Compound  Space group  System  Functional  Remark  Computed band gap Eg [eV]  expt.
TaGe₂ (tantalum digermanide)  I4/mmm, no. 139  -  HISS  -  0.00  TaGe2 (C40, P6222): band gap = 0 eV (a metal, no gap)
ordered Mg₀.₂₅Cd₀.₇₅ZnZr  I4mm, no. 107  -  hybrid DFT (HSE06)  -  0.00  -
RuPdGaAl  F-43m, no. 216  -  r2SCAN+D3(BJ)-ATM  -  0.00  -
BaHgAsH  P4/nmm, no. 129  -0.5% equibiaxial strain in (001)  hybrid DFT (HSE06)  doubtful: it relaxed to a cell whose proportions differ from the given one's by over 8%  0.00  -
stannite copper zinc germanium sulfide  -  uniaxial [001] strain of +2.4%, laterally clamped  hybrid DFT (HSE06)  -  1.64  unstrained Cu2ZnGeS4 (stannite, I-42m): band gap = 2.25 eV (300 K, direct)
Ta2WB6  R-3m  -  rMS-RPBEl  -  0.00  -
VW₂MoSi₈  Pmmm, no. 47  -  r2SCAN+D3(BJ)  -  0.00  -
Zr₂MgIn  I4/mmm, no. 139  -  HISS  -  0.00  -
KLaTi₂O₆  C2/m, no. 12  +2% [010] uniaxial strain  hybrid DFT (HSE06)  -  5.17  -
YSc₂In₃Te₆  C2/m, no. 12  -  MN12-SX  -  0.63  -
LaY₂Rh₃C₆  C2, no. 5  -  HSE12+SOC  -  0.00  -
Cs₂HfCl₄Br₂  I4/mmm, no. 139  -  GW (G₀W₀@PBE)  -  6.27  -
NaAg₂AuS₂  C2/m, no. 12  -  HSE12  -  2.80  -
K₂GeBr₄  C2/m, no. 12  +1% equibiaxial strain in (001)  B3PW91  -  3.52  -
face-centered cubic gold  -  +1.5% [111] uniaxial strain  hybrid DFT (HSE06)  -  0.00  unstrained Au (Fm-3m): band gap = 0 eV (a metal, no gap)
ZrTaB₄  Immm, no. 71  -  hybrid DFT (HSE06)  -  0.00  -